Computed values

Q: What does HSEsol, of the electrons alone, at long wavelengths give for AuP3Si2 (Cmc2_1)?
A: The birefringence is 0.117 and the refractive index is 3.593.

Q: What does r2SCANh, of the electrons alone, at long wavelengths give for Cs2Ge4O9 (P63/m)?
A: The birefringence is 0.038 and the refractive index is 1.761.

Task: estimate the r2SCAN, of the electrons alone, at long wavelengths result for ZnCN2 (R-3m).
Answer: birefringence 0.762 and refractive index 2.119

Q: What does r2SCAN, of the electrons alone, at long wavelengths give for Al3O7P (P31m)?
A: The birefringence is 0.029 and the refractive index is 1.581.

Task: estimate the r2SCAN, of the electrons alone, at long wavelengths result for Ge2Li2Se2Te (R-3m).
Answer: birefringence 1.029 and refractive index 3.949

Q: What does HSEsol, of the electrons alone, at long wavelengths give for wurtzite AsB (P6_3mc)?
A: The birefringence is 0.088 and the refractive index is 2.962.
Measurements on AsB (F-43m) find a refractive index of 3.29 (at 657 nm, Fabry-Perot interference).

Task: estimate the r2SCAN, of the electrons alone, at long wavelengths result for Ba3O9W2 (R-3c).
Answer: birefringence 0.026 and refractive index 1.978

Q: What does r2SCAN, of the electrons alone, at long wavelengths give for Ba2O5W (P4mm)?
A: The birefringence is 0.090 and the refractive index is 1.903.

Q: What does HSE06, of the electrons alone, at long wavelengths give for AgIrS2 (R3m)?
A: The birefringence is 0.249 and the refractive index is 3.140.

Q: What does r2SCAN, of the electrons alone, at long wavelengths give for B4Be2GeO28Si5Sr8 (P2)?
A: The birefringence is 0.014 and the refractive index is 1.699.

Task: estimate the r2SCAN, of the electrons alone, at long wavelengths result for BaO3Se (Cc).
Answer: birefringence 0.084 and refractive index 1.865

Task: estimate the r2SCAN, of the electrons alone, at long wavelengths result for BHO2 (P1).
Answer: birefringence 0.077 and refractive index 1.648
When BHO2 (phase not stated) is measured, the refractive index is 1.619 (at 589 nm).